Crystal	Space group	Case	Theory	Remark	Result	measured
WGe2	#69	-	DFT (r2SCAN)	-	average volume per atom 15.1 Å³ per atom	-
InSbTe3	P2/m	sheet, 2 layers	r²SCAN+D3(BJ)	-	electron work function 5.24 eV	-
Ba2Sr2Zn3F14	#143	-	DFT (r2SCAN)	-	me* 0.58 mₑ	-
Au12AgZn3	#123	neutral vacant Au site (site 2 of 5), 32-atom cell, from the pure elements	DFT (r2SCAN)	-	formation enthalpy 0.43 eV	-
Ga5AlN2P4	#8	neutral P-on-Ga antisite defect (site 5 of 5), 36-atom cell, from the pure elements	PET-MAD-S 1.6 (machine-learned potential)	-	formation enthalpy 1.88 eV	-
Ca2ScPt7P3	#119	neutral vacant Pt site (site 2 of 4), 26-atom cell, from the pure elements	OFR2	doubtful: it includes the strain energy of another functional's geometry	formation enthalpy 1.70 eV	-
MgZn3S4	P3m1	Bi substituting for S (site 8 of 8), 4.17% Bi	hybrid DFT (HSE06)	doubtful: a hybrid seldom loses a moment, so this one has probably kept a false state from its start	calculated largest spacing between adjacent energy levels near the Fermi level 1.853 eV; calculated energy separation between the highest filled and lowest empty states 0.000 eV; total magnetic moment per cell 0.000 Bohr magnetons; maximum site-projected spin moment 0.000 Bohr magnetons	Zn0.75Mg0.25S (alloy, P63mc): band gap = 3.95 eV (film, 300 K, optical transmission)
YRuSi	#129	Ti incorporated on the Ru sublattice, 1 in 8	r²SCAN+SOC	-	ΔE_sub 1.27 eV	-
ZrTi4Fe5 (110) surface	#123	8.4 Å film	hybrid DFT (HSE06)	-	calculated E_gap 0.00 eV	-
RbAgC2	P4/mmm	(110) surface, 12.6 Å film	hybrid DFT (HSE06)	-	calculated min. direct gap 3.649 eV	-
L10 CoNi	#123	-	PBEsol+DMFT	-	maximum PM-phase persistent d-shell moment 1.035 Bohr magnetons; maximum equal-time d-shell moment 1.672 Bohr magnetons; mass enhancement factor 2.456	-
CoNi5S8	#119	neutral vacant S site (next to 4 Ni), 28-atom cell	hybrid DFT (HSE06)	-	D(E) averaged from about 0.4 eV below to about 0.4 eV above EF 0.292 states/eV per atom	-
TiAuAl	-	(11-20) film, about 11 Å thick, with Ga for the outermost Al	hybrid DFT (HSE06)	-	calculated E_gap 0.00 eV	-
Au3AgZn4	#166	-	DFT (PBEsol)	-	lowest optical phonon frequency at Γ (imaginary shown as negative) 44.26 cm⁻¹	-
MgPd2Cu	#12	Co incorporated on the Cu sublattice, 1 in 8	SevenNet-0 (machine-learned potential)	-	ΔE_sub 0.83 eV	-
Ta3CN2	P-6m2	-	AM05	-	D(E) averaged from about 0.4 eV below to about 0.4 eV above EF 0.380 states/eV per atom	-
In2CdGeSe4	#121	-	hybrid DFT (HSE06)	-	average volume per atom 27.5 Å³ per atom	-
Sc4Pd2CuGa	#166	Ge incorporated on the Ga sublattice, 1 in 4	BEEF-vdW	doubtful: it includes the strain energy of another functional's geometry	ΔE_sub -0.23 eV	-
Fe2Pd7 (010) surface	#69	11.3 Å film	PBEsol+DMFT	-	maximum PM-phase persistent d-shell moment 3.029 Bohr magnetons; maximum equal-time d-shell moment 3.133 Bohr magnetons	-
YZr2Zn9	R-3m	-	DFT (PBEsol)	without LO-TO splitting	ω_max(Γ) 265 cm⁻¹	-
Sr4TaTi3O12	#229	-	hybrid DFT (HSE06)	-	D(E) averaged from about 0.4 eV below to about 0.4 eV above EF 0.151 states/eV per atom	-
δ-WN	-	Ni incorporated on the W sublattice, 1 in 18	DFT (r2SCAN)	-	ΔE_sub -1.41 eV	-
MnFeAl12	Amm2	neutral H interstitial, 28-atom cell	DFT (PBEsol)	-	D(E) averaged from about 0.4 eV below to about 0.4 eV above EF 0.314 states/eV per atom	-
Sc5SnBi4 (001) surface	#87	8.9 Å film	hybrid DFT (HSE06)	-	calculated E_gap 0.00 eV	-